- cubic Sr2LuAsO6 (space group Fm-3m): mBEEF volume 12.8 Å³/atom
- Cu2TeBr6 (space group R-3), +1.2% uniaxial strain along [1-100]: HSE06+D3 (remark: doubtful: the cell may not be fully relaxed) volume 30.2 Å³/atom
- Y2Ag3Pt3P2 (space group Fmm2): TM volume 18.0 Å³/atom
- orthorhombic WO2F2 (space group Pmc21): rVV10 volume 19.8 Å³/atom
- triclinic Cs2Bi2O5 (space group P1): DFT-r2SCAN volume 22.8 Å³/atom
- hcp Ag (space group P63/mmc): PET-OMAD-S (machine-learned potential) volume 16.6 Å³/atom; vs lab value: volume 17.81 Å³/atom (diffraction)
- Pt (space group Fm-3m): WC volume 15.2 Å³/atom; vs lab value: volume 15.09 Å³/atom (diffraction)
- cubic PbPo (space group F-43m): r2SCAN+rVV10+SOC volume 50.1 Å³/atom; vs lab value: PbPo (Fm-3m): volume 35.77 Å³/atom (diffraction)
- monoclinic PbSnTeSe (space group P21/m): PET-OMat-S (machine-learned potential) volume 31.5 Å³/atom
- rhombohedral In5B2PSb6 (space group R3m): DFT-PBEsol volume 28.2 Å³/atom
- rhombohedral Ba2TeI2 (space group R-3m): rVV10 volume 47.6 Å³/atom
- monoclinic Rb3BAs2 (space group C2/c), pressurized to 4.5 GPa: DFT (LDA) volume 27.1 Å³/atom; vs lab value: Rb3BAs2 (C2/c) at ambient pressure: volume 34.62 Å³/atom (diffraction)
- Cs3Au2Cl (space group Immm): MACE-MPA-0+D3(BJ) (machine-learned potential) volume 44.0 Å³/atom
- orthorhombic ordered MgS0.2Se0.8 (space group Immm), pressurized to 8 GPa: PET-OMAD-S (machine-learned potential) volume 17.8 Å³/atom
- cubic ZnTe: DFT (LDA) volume 26.6 Å³/atom; vs lab value: volume 28.22 Å³/atom (diffraction)
- orthorhombic Rh5Sb3 (space group Cmmm): r2SCAN+SOC volume 16.4 Å³/atom
- Hg6Se4TeS (space group Cm): DFT-r2SCAN volume 29.9 Å³/atom
- ilmenite-type MgGeO3 (space group R-3): DFT-HSE06 volume 9.7 Å³/atom; vs lab value: volume 9.67 Å³/atom (diffraction)
- rhombohedral ordered Zn0.5Mg0.5 (space group R-3m): BEEF-vdW volume 19.5 Å³/atom
- tetragonal FrAgHgS2 (space group I-4m2): DFT-PBEsol volume 26.1 Å³/atom
- tetragonal Ti4RhCu3 (space group P4mm): revTPSS volume 14.1 Å³/atom
- tetragonal Rb4Li4Te3Se (space group I4mm): DFT-r2SCAN volume 31.2 Å³/atom
- PdSe2 (space group Pbca), -1% uniaxial strain along [100]: optB86b-vdW volume 20.1 Å³/atom; vs lab value: unstrained PdSe2 (Pbca): volume 21.20 Å³/atom (diffraction)
- rhombohedral Nb3C2 (space group R3m): PET-OMAD-S (machine-learned potential) volume 12.8 Å³/atom